DFT results

Formula, Symmetry, System, Theory, Remark, Cell volume per atom [Å³ per atom], lab value
Ca₂N (calcium subnitride), R-3m, -, DFT (PBE), -, 24.1, "volume = 24.02 Å³/atom (298 K, diffraction)"
TiTaRu₂, P2/m, -, DFT (PBE), -, 15.8, -
Cu₂O (red copper oxide), Pn-3m, -, rSCAN, -, 12.8, volume = 12.97 Å³/atom (diffraction)
Hg₅S₄Se, Cm, -, MACE-MPA-0 (machine-learned potential), -, 27.9, -
NaNbO₃ (sodium metaniobate), R3m, -0.8% uniaxial strain along [0001], MACE-MPA-0+D3(BJ) (machine-learned potential), -, 12.8, unstrained NaNbO3 (Pbcm): volume = 11.88 Å³/atom (diffraction)
Cs₃LuCl₃Br₃, R3m, at 1 GPa, DFT (PBE), -, 40.4, -
BaHo2FeS5, I4/mcm, -, DFT (PBE), -, 21.8, -
Sr2TiSnO6, Fm-3m, +2% biaxial strain in the (001) plane, PET-MAD-S 1.6 (machine-learned potential), -, 13.0, -
β-dimolybdenum nitride, -, +1.2% biaxial strain in the (001) plane, PET-OMAD-S (machine-learned potential), -, 11.9, unstrained Mo2N (I41/amd): volume = 11.76 Å³/atom (diffraction)
La₃Tl, Pm-3m, -2.4% biaxial strain in the (001) plane, CHGNet 0.3.0 (machine-learned potential), -, 32.8, unstrained La3Tl (Pm-3m): volume = 32.39 Å³/atom (diffraction)
HfS2, Pa-3, -, PET-MAD-S 1.6 (machine-learned potential), -, 20.6, -
PbGeBr4, C2/m, -, WC, doubtful, 29.4, -
HfSi₂ (hafnium disilicide), P6/mmm, -, MACE-MPA-0 (machine-learned potential), -, 16.9, HfSi2 (Cmcm): volume = 16.23 Å³/atom (diffraction)
WP₂ (tungsten diphosphide), P6₃/mmc, -, PBEsol+SOC, -, 16.3, WP2 (Cmc21): volume = 14.64 Å³/atom (diffraction)
Au2AgSn, P-6m2, -, DFT (PBE), -, 22.4, -
Sr₂ZrHfO₆, P4/mcc, -, DFT (PBE), -, 14.1, -